Computed values

At the r2SCAN level, NaLiGeO3 [P21] shows a formation energy of -2.0 eV/atom. According to PBE, Ta2Ir2B7 [P-6m2] (no spin) has a formation energy of -0.4 eV/atom. According to r2SCAN, CaNi3O6 [C2/m] has a formation energy of -1.5 eV/atom. According to r²SCAN+U, CsKVF7 [Cmme] has a formation energy of -3.0 eV/atom. According to r²SCAN+rVV10, Cs4RaU3O12 [Fmm2] has a formation energy of -3.0 eV/atom. According to PBE, hexagonal CsMgCl3 has a formation energy of -2.0 eV/atom. According to PBE, TiNb2Ni4Pt3 [Cm] has a formation energy of -0.5 eV/atom. At the r2SCAN level, LuAuSi [P-6m2] shows a formation energy of -0.8 eV/atom. At the r2SCAN level, ZrTa2Os2Ir [Cmmm] shows a formation energy of -0.4 eV/atom. According to r²SCAN+rVV10, CaPd2As2 [I4/mmm] has a formation energy of -0.8 eV/atom. At the HSEsol level, KAuSe2 [P4/mbm] shows a formation energy of -0.6 eV/atom. At the r2SCAN level, B2 FeRh [Pm-3m] shows a formation energy of -0.2 eV/atom. At the r²SCAN+U level, spinel LiInCr4O8 shows a formation energy of -2.3 eV/atom. According to PBE, Li2MnSiO4 [Pmn21] has a formation energy of -2.2 eV/atom. At the HSE06 level, AgSbTe2 [R-3m] shows a formation energy of -0.1 eV/atom. As measured, AgSbTe2 (Fm-3m) has a formation enthalpy of -44.5 kJ/mol (298 K, EMF). According to r²SCAN+U, KFeO2 [Ima2] has a formation energy of -1.8 eV/atom. As measured, KFeO2 (Pbca) has a formation enthalpy of -691 kJ/mol (298 K, thermochemical tables). According to r2SCAN, MnPd2Zn [I4/mmm] has a formation energy of -0.6 eV/atom. At the r2SCAN level, CsBaCuF5 [C2/c] shows a formation energy of -2.9 eV/atom. According to r²SCAN+U, SrMoO3 [C2/m] has a formation energy of -2.6 eV/atom. In experiments on SrMoO3 (Pm-3m), the formation enthalpy is -306 kcal/mol (298 K). At the r2SCAN level, ThFe2P2 [P4/nmm] (spin polarization neglected) shows a formation energy of -0.8 eV/atom. At the r2SCAN level, Li3Rh3In2 [Pn-3m] shows a formation energy of -0.4 eV/atom. According to LAK, KMgP [P4/nmm] has a formation energy of -0.8 eV/atom. According to r²SCAN+U+rVV10, K2MgCrCl6 [I4/mmm] has a formation energy of -1.9 eV/atom. At the r2SCAN level, LiBaInSb2 [I-4m2] (spin polarization neglected) shows a formation energy of -0.8 eV/atom. At the r2SCAN level, KCr5Se8 [C2/m] shows a formation energy of -1.0 eV/atom. According to r2SCAN, Li5Sr [P6/mmm] has a formation energy of 0.0 eV/atom. At the r2SCAN level, Lu2MgCu2Zn [Cmcm] shows a formation energy of -0.2 eV/atom. According to PBE, RbCu3S2 [P-3m1] has a formation energy of -0.5 eV/atom. At the r2SCAN level, Li2MgFeH6 [P-3m1] shows a formation energy of -0.3 eV/atom. According to r2SCAN, MgRh2H5 [I4mm] has a formation energy of -0.1 eV/atom. At the r²SCAN+U+rVV10 level, VBr4 [P-43m] shows a formation energy of -0.8 eV/atom. At the r2SCAN level, VCrH4 [I41/amd] shows a formation energy of -0.2 eV/atom.